Mg2SnSe3 (Immm), Ga substituting for Sn, 1 in 5 by DFT-LDA (remark: doubtful: it includes the strain energy of another functional's geometry) -> substitutional energy 0.07 eV
PbSnO2 (No. 129) by PBE+D3(BJ) -> volume per atom 18.9 Å³/atom
ZnSiPAs (No. 160), substitutional Bi impurity at the Zn site (Bi_Zn), 1 out of 7 by PET-OMat-S (machine-learned potential) (remark: doubtful: it includes the strain energy of another functional's geometry) -> substitutional energy 1.99 eV
ordered GeS0.5Se0.5 (No. 11), sheet, 3 ML by rev-vdW-DF2 -> EA 3.79 eV
Bi2Sb2SeTe5 (No. 6), sheet, 2 ML by r²SCAN+D4 (remark: doubtful) -> EA 4.25 eV
Bi2Te3 (R-3m) by PBE+D3(BJ) -> volume per atom 33.4 Å³/atom; vs experiment: volume 33.95 Å³/atom (diffraction)
GeBi2Sb2Te7 (No. 156), neutral antisite Sb on the Te sublattice (Sb_Te) (site 5 of 7), 36-atom supercell, referenced to the pure elements by DFT-LDA -> formation enthalpy 0.87 eV
chalcopyrite cadmium germanium arsenide (110) surface, film thickness 4.2 Å by MS2 (remark: doubtful: it includes the strain energy of another functional's geometry) -> surface energy 0.48 J m⁻²
CoTa3S6 (No. 182) by DFT (PBEsol) -> D(E) averaged from about 0.4 eV below to about 0.4 eV above EF 0.484 states/eV per atom
MgScGaO4 (No. 74) by DFT (PBEsol) -> calculated width of the largest electronic gap close to EF 3.340 eV, calculated energy gap between occupied and unoccupied states 3.340 eV
rhombohedral Sb (R-3m), neutral C interstitial, 32-atom cell by DFT (PBE) -> maximum displacement of a host atom from its unrelaxed position 0.677 Å
ordered In0.5Ga0.5Se (No. 160), sheet, layer number N = 1 by HSE06@PBE -> calculated minimum direct band gap 2.466 eV
NbPt2 (010) surface (No. 71), film thickness 4.0 Å by DFT (PBEsol) -> average nearest-neighbor distance 2.658 Å, slab thickness between the outermost nuclei 2.749 Å, shortest interatomic contact 2.658 Å
ordered Ga0.75Al0.25As (No. 160), neutral Ga interstitial (Ga_i), 32-atom supercell, referenced to the pure elements by DFT (PBEsol) -> formation enthalpy 2.47 eV
scandium trifluoride (ScF3) (No. 221) by DFT (PBEsol) -> static εr 8.1
In4P3N (No. 215) by r2SCAN meta-GGA -> K0 80 GPa
3R-MoSSe, sheet, layer number N = 1 by PBE+D3(BJ) -> cleavage energy Ecl 0.57 J m⁻²
ScAlTaVO8 (No. 82) by r2SCAN meta-GGA -> volume per atom 10.2 Å³/atom
WRe, (010) film, about 9 Å thick ({110} on the underlying cubic axes) by DFT-LDA -> D(E) averaged from about 0.2 eV below to about 0.2 eV above EF 1.082 states/eV per atom
Ta3Ge5Si (C2), neutral Ge vacancy (next to 5 Ge and 5 Ta), 27-atom cell by r²SCAN+D3(BJ) -> D(E) averaged from about 0.4 eV below to about 0.4 eV above EF 0.323 states/eV per atom
CaMnCoP2 (No. 119), neutral antisite Co on the Mn sublattice (Co_Mn), 25 atoms/cell by MS2 -> D(E) averaged from about 0.4 eV below to about 0.4 eV above EF 0.437 states/eV per atom
In2GaSe3 (No. 8) by PBE+D3(BJ) -> mh* (harmonic average over directions) 0.133 mₑ
β-gallium(III) oxide (100) surface, film thickness 11.9 Å by DFT (PBE) -> EA 4.75 eV; vs experiment: electron affinity 4 eV (single crystal, (100) face, photoemission spectroscopy)
VMoNi4 (C2/m) by PET-OMat-S (machine-learned potential) -> G_Hill 92.61 GPa, Young's modulus (Voigt–Reuss–Hill average) 242.3 GPa
WPtNi (100) surface (No. 44), film thickness 5.4 Å by DFT (PBEsol) -> average nearest-neighbor distance 2.495 Å, slab thickness between the outermost nuclei 3.978 Å, shortest interatomic contact 2.472 Å
NiFe (No. 51) by DFT (PBEsol) -> calculated bandgap energy 0.00 eV
ilmenite-type ZnGeO3 (R-3), (11-20) surface, 7.5 Å film by DFT (PBEsol) -> ionisation energy 7.23 eV
β-HgS (F-43m), (110) surface, 8.3 Å film by HSE06 hybrid DFT -> calculated bandgap energy 1.56 eV; vs experiment: HgS (F-43m): optical gap 0.54 eV (film, absorption edge from transmission and reflection)
Cu3AgCl4 (P-43m) by PET-OMAD-S (machine-learned potential) -> volume per atom 20.0 Å³/atom
Sb2S3 (R-3m), sheet, 2 layers by PET-MAD-S 1.6+D3(BJ) (machine-learned potential) -> cleavage energy Ecl 0.36 J m⁻²
SnGeSTe (11-20) surface (No. 160), film thickness 6.2 Å by DFT (PBE) -> ionisation energy 4.45 eV
PdNiGeSi (100) surface (No. 31), film thickness 6.8 Å by r2SCAN meta-GGA -> calculated bandgap energy 0.00 eV